HISS predicts that MoTiN2 (space group Pmmn) has a calculated HISS band gap of 0.00 eV.
HISS predicts that CaSrSi (space group Pnma) has a calculated HISS band gap of 0.98 eV and a calculated HISS minimum direct gap minus fundamental gap of 0.00 eV.
HISS predicts that Ga4SnS4 (space group Pa-3) has a calculated HISS band gap of 3.13 eV and a calculated HISS minimum direct gap minus fundamental gap of 0.00 eV.
HISS gives Ga2SiSe (space group I-42d) a calculated HISS band gap of 2.04 eV and a calculated HISS minimum direct gap minus fundamental gap of 0.18 eV.
HISS predicts that 24R-SiC (space group R3m) has a calculated HISS band gap of 3.13 eV and a calculated HISS minimum direct gap minus fundamental gap of 1.28 eV. As measured, it has a band gap of 2.73 eV (24R, indirect, exciton energy gap, free-exciton binding energy not added, low temperature, optical absorption and luminescence).
HISS predicts that Mg3Ga2O6 (space group I4/mmm) has a calculated HISS band gap of 4.17 eV and a calculated HISS minimum direct gap minus fundamental gap of 1.03 eV.
HISS predicts that TlIn7As8F48 (space group R-3) has a calculated HISS band gap of 5.15 eV.
HISS gives KHoS2 (space group R-3m) (remark: 4f levels left out) a calculated HISS band gap of 3.72 eV and a calculated HISS minimum direct gap minus fundamental gap of 0.83 eV.
HISS gives Lu2CdS4 (space group Fd-3m) a calculated HISS band gap of 2.64 eV and a calculated HISS minimum direct gap minus fundamental gap of 0.00 eV. As measured, it has a band gap of 2.5 eV (powder, 300 K, optical).
HISS predicts that CuBe2GaS4 (space group I-42m) has a calculated HISS band gap of 3.86 eV and a calculated HISS minimum direct gap minus fundamental gap of 0.17 eV.
HISS predicts that diamond cubic Si (space group Fd-3m) has a calculated HISS band gap of 1.42 eV and a calculated HISS minimum direct gap minus fundamental gap of 2.28 eV. In the lab, Si (Fd-3m) shows a band gap of 1.12 eV (diamond structure).
HISS gives PdK2Se2 (space group Immm) a calculated HISS band gap of 1.95 eV and a calculated HISS minimum direct gap minus fundamental gap of 0.86 eV.